Calculated properties

Ag3 P6 Sn5 (space group I-43m) by r2SCAN → G 30 GPa, Young modulus 76 GPa
Ga4 N12 P4 Si3 (space group P-43n) by r2SCAN → atomic volume 12 Å³ per atom
tin tungstate (space group P213) by r2SCANh → atomic volume 17 Å³ per atom [experiment: SnWO4 (Pnna): volume 13.65 Å³/atom (diffraction)]
Ga1 Ge3 Nb12(201) surface (space group Fm-3) by r2SCAN → surface energy 2.1 J/m^2
Li8O(O2)3 (space group P-6m2) by r2SCAN → total magnetic moment per atom 0.0 μB/atom
zinc blende aluminum phosphide, gap: G0W0 by MPB, on r2SCAN with the gap of G0W0@r2SCAN → shortest wavelength with anomalous dispersion in a waveguide 596 nm
Sc3 Te4 (space group R3m) by r2SCAN+rVV10 → bulk modulus B0 34 GPa
inverse perovskite lithium barium fluoride by HSE06 → atomic volume 13 Å³ per atom
Bi3 O7 Te1 (space group C2221) by r2SCAN → charge-current spin polarization Pj (majority spin positive) 0.00 %, smallest principal value of the plasma frequency tensor 0.64 eV, ωp (maximum over directions) 2.22 eV, resistivity–mean free path product 76.7 10⁻¹⁶ Ω m², (ρλ)_min (best transport axis) 30.2 10⁻¹⁶ Ω m², ρ × λ (worst-case axis) 347.1 10⁻¹⁶ Ω m²
Ho1 Li1 Mg1 N4 W1 (space group P21/c) by r2SCAN → formation energy -1.2 eV atom⁻¹
Al1 B4 Ta1 (space group P6/mmm) by PBEsol → theoretical density 7.92 g/cm^3, energy relative to competing phases 31 meV/atom, DOS(EF) 0.13 per eV per atom
Ba4 Co1 O12 Os2 (space group R-3m) by r2SCAN → formation energy -2.1 eV atom⁻¹
La2Y (space group I4/mmm) by PBEsol → atomic volume 33 Å³ per atom
ThRu4P12 (space group Im-3), no spin by r2SCAN → atomic volume 15 Å³ per atom
Ga3 Ni8 Ti1 (space group P2/m) by r2SCAN → theoretical density 8.78 g/cm^3, energy relative to competing phases 10 meV/atom, cohesive energy per atom 4.59 eV atom⁻¹, DOS(EF) 0.37 per eV per atom
Lu3 Se4 (space group C2/m), start: r²SCAN by G0W0@r2SCAN → G0W0 electron lifetime at 2 eV 3.8 fs, G0W0 electron inelastic mean free path at 2 eV 1.8 nm, G0W0 electron inelastic mean free path at 5 eV 0.6 nm
C4 Ti3 W1 (space group C2/m) by PBEsol → theoretical density 7.85 g/cm^3, energy relative to competing phases 16 meV/atom, DOS(EF) 0.30 per eV per atom
Cs2Cd2InAlTe6 (space group C2) by HSE06 → calculated Eg^dir 2.21 eV, theoretical density 4.81 g/cm^3, energy relative to competing phases 6 meV/atom
Bi4 Nb13 O13 Ta6 (space group P4mm), gap: HSE06 by Meep, on r2SCAN → reticle-induced offset in best focus between two pitches 7.6 nm, dense-line contrast of the mask 94.2 %
Mo4 O15 Y2 (space group P21/c) by G0W0@r2SCAN (with r2SCAN's spin-orbit coupling added) → calculated G0W0+SOC direct band gap 5.80 eV, calculated G₀W₀+SOC gap difference Eg(direct) − Eg(fundamental) 0.05 eV
Mg3 Sn2 (space group R-3c) by r2SCAN → G 18 GPa, Young modulus 48 GPa
sodium tantalate (space group R3c) by r2SCAN → static dielectric constant 87 [experiment: NaTaO3 (Pnma): static permittivity 113.8 (polycrystal, microwave measurement at 3.52 GHz)]
Ca6 O12 Pd3 Pt1(10-1) surface (space group P-1) by r2SCAN → ionization potential (IP) 3.8 eV
As1 Nb6 Sn1 (space group F4132) by LDA → theoretical density 9.20 g/cm^3, energy relative to competing phases 23 meV/atom, DOS(EF) 0.87 per eV per atom
Ba1 La1 S4 Sc2 Se2 Tl1(100) surface (space group Cmmm) by r2SCAN → surface energy 0.2 J/m^2
Co1 Ga1 Ge4 Re2 (space group Pnn2) by PBEsol → bulk modulus B0 186 GPa
Ga3 Rb1 S5 (space group P21/c) by an independent-particle absorption spectrum (r2SCAN+rVV10, shifted to HSE06's gap) → E(α = 1 μm⁻¹) 4.19 eV, IPA birefringence Δn(0) in the static limit 0.063, difference in optical absorption threshold between polarizations 0.14 eV, index of refraction n(λ → ∞) at the independent-particle level 2.14, ε∞ (IPA) 4.58, calculated optical absorption edge minus bandgap 0.24 eV
Cs6 Cu2 Se1 Si2 Te7 (space group Pm) by DD-r2SCANH with spin-orbit coupling → calculated E_gap 2.6 eV
Bi1 Mg1 S8 Sc3 Zn1 (space group R3m) by HSE06 → calculated E_gap 1.6 eV
O6 Si2 W1 (space group I-42m) by r2SCAN+U → formation energy -2.5 eV atom⁻¹
CrF2 (space group P21/c) by HSE06 (remark: without scattering by spins) → aa component of the lattice thermal conductivity tensor at room temperature (phonon Boltzmann equation, DFT-HSE06) 4.44 W/m·K, lattice thermal conductivity along the b axis at room temperature from the Boltzmann transport equation with HSE06 5.17 W/m·K, phonon thermal conductivity along c at room temperature from Boltzmann transport calculations with the HSE06 hybrid functional 10.25 W/m·K, Tr(κL)/3 of the isotope-pure crystal at room temperature from the phonon Boltzmann equation with HSE06 5.83 W/m·K, largest eigenvalue of the κl tensor at room temperature (HSE06 + BTE) 10.25 W/m·K
Hf1 O6 Te2 (space group P21/c) by r2SCAN+rVV10 → calculated E_gap 3.9 eV